Calculated properties

Calculations on ordered Ge0.625Si0.375 (R3m) (+2.25% [0001] uniaxial strain) with DFT-PBE yield a harmonic average of the effective mass of holes over crystal directions of 0.106 mₑ. With CHGNet 0.3.0+D3(BJ) (machine-learned potential), we obtain for MgAgP (Pnma) (ε_biax = +3% in the (001) plane) a lowest optical-branch frequency at the BZ center (negative for an imaginary mode) of -40.07 cm^-1. Calculations on RhCuAl4 (P4/mmm) (at a pressure of 9 GPa) with DFT-PBEsol yield a N(E) within ~0.2 eV of E_F of 0.431 states/eV per atom. With Vashishta (force field), we obtain for SiO2 (P6322) (+2.4% biaxial strain in the (10-10) plane) a strain energy of 4.209 meV atom⁻¹ and a mean in-plane stress (negative in compression) of 1.793 GPa. With DFT-PBEsol, we obtain for B1 lanthanum monotelluride a density ρ of 6.784 g/cm^3, a mean distance to the closest neighbouring atom of 3.195 Å, a lattice parameter a of 6.390 Å and a Te-site bond length averaged over the 6 nearest neighbours of 3.195 Å. Experiment gives it a density of 6.68 g/cm³ (cubic, theoretical density) and a = 6.41 Å (rock-salt). With DFT-r2SCAN, we obtain for Li5FeGe2O8 (C2) a largest atomic spin magnetic moment of 4.040 μB. Calculations on NiAs-type CrTe (P63/mmc) (-2% biaxial strain in the (0001) plane) with DFT (LDA) yield a magnetic moment of 1.7 μ_B/atom. When unstrained CrTe (hexagonal pyrrhotite structure, P63/mmc) is measured, the saturation moment per atom is 1.2 μB (0 K). Calculations on La2CdMoO6 (R-3) (-2% biaxial strain in the (0001) plane) with DFT-PBEsol yield an ε_zz (z normal to the (0001) plane) of 2.285 %. Calculations on kesterite CZTSe with DFT-PBEsol yield a lattice parameter a of 5.664 Å, a c of 11.33 Å, a density ρ of 5.730 g/cm^3, a mean distance to the closest neighbouring atom of 2.421 Å, a minimum distance from Sn to its nearest neighbors of 2.591 Å and a first-shell Sn bond distance (max.) of 2.591 Å. In experiments on it, a = 5.69 Å (polycrystal, X-ray diffraction) and the density is 5.67 g/cm³. Calculations on Ca2HfRuO6 (C2/m) with MACE-MPA-0 (machine-learned potential) yield a formation energy per atom of -2.7 eV/atom. Calculations on Mg2Hg4S5Se (P3m1) with DFT-PBE (remark: doubtful: the gap is so narrow that the bands may be inverted) yield an average electron effective mass of 0.05 mₑ. Calculations on Al3As2Sb (I-4m2) with DFT-PBE yield a lattice parameter a of 4.172 Å, a c of 17.65 Å, a density ρ of 3.812 g/cm^3, a mean distance to the closest neighbouring atom of 2.531 Å, a minimum distance from Sb to its nearest neighbors of 2.644 Å and a first-shell Sb bond distance (max.) of 2.644 Å. Calculations on Li5SbO5 (C2/m) (-1.5% [001] uniaxial strain) with DFT-PBE yield an average electron effective mass of 0.53 mₑ. Calculations on Li3AlH6 (R-3) (+2% uniaxial strain along [0001]) with PET-OMAD-S (machine-learned potential) yield a cell volume per atom of 9 Å³/atom. As measured, unstrained Li3AlH6 (R-3) has a volume of 8.94 Å³/atom (diffraction). Calculations on AgCu2Au (P3m1) (ε_biax = -1.2% in the (10-10) plane) with DFT-PBEsol yield a N(E) within ~0.2 eV of E_F of 0.296 states/eV per atom and a mean carrier speed at the Fermi energy of 11.07 10⁵ m/s. Calculations on Pb2Zr2Ni3O8 (I4/mmm) with DFT-PBEsol yield a N(E) within ~0.4 eV of E_F of 0.299 states/eV per atom, a spin polarization near the Fermi level of -5.03 % and a largest atomic spin magnetic moment of 0.235 μB. Calculations on TiWN (Cm) with DFT-r2SCAN yield a cell volume per atom of 12 Å³/atom. With PET-MAD-S 1.6 (machine-learned potential), we obtain for ordered W0.25Mo0.75N (P-3m1) (-2% [1-100] uniaxial strain) a cell volume per atom of 10 Å³/atom. With PBE+U, we obtain for tetragonal perovskite lead titanate (remark: doubtful: it relaxed to a cell whose proportions differ from the given one's by over 8%) a cell volume per atom of 14 Å³/atom. Experimentally, it has a volume of 12.66 Å³/atom (90 K, diffraction). With DFT-PBE, we obtain for Ni3Ga2Sb2 (C2/m) (-1.5% [100] uniaxial strain) a first-shell Ga bond distance (max.) of 2.494 Å and a mean ε_trans of 0.386 %. Calculations on a two-dimensional (2D) nanosheet of SbAsN2 (under an in-plane biaxial strain of +2.25%) with LAK yield an ionization potential of 5.1 eV. Calculations on FeCoNi2B2 (Fmm2) with DFT-PBE (remark: doubtful: it includes the strain energy of another functional's geometry) yield a formation energy per atom of -0.2 eV/atom. Calculations on BiTaSe4 (P-6m2) (+3% biaxial strain in the (0001) plane, other dimensions held) with DFT (LDA) yield a N(E) within ~0.2 eV of E_F of 0.763 states/eV per atom. With PET-OMAD-S (machine-learned potential), we obtain for Na4CdTl3 (P-4m2) (remark: without LO-TO splitting) a highest-frequency Γ mode without LO–TO splitting of 177 cm^-1.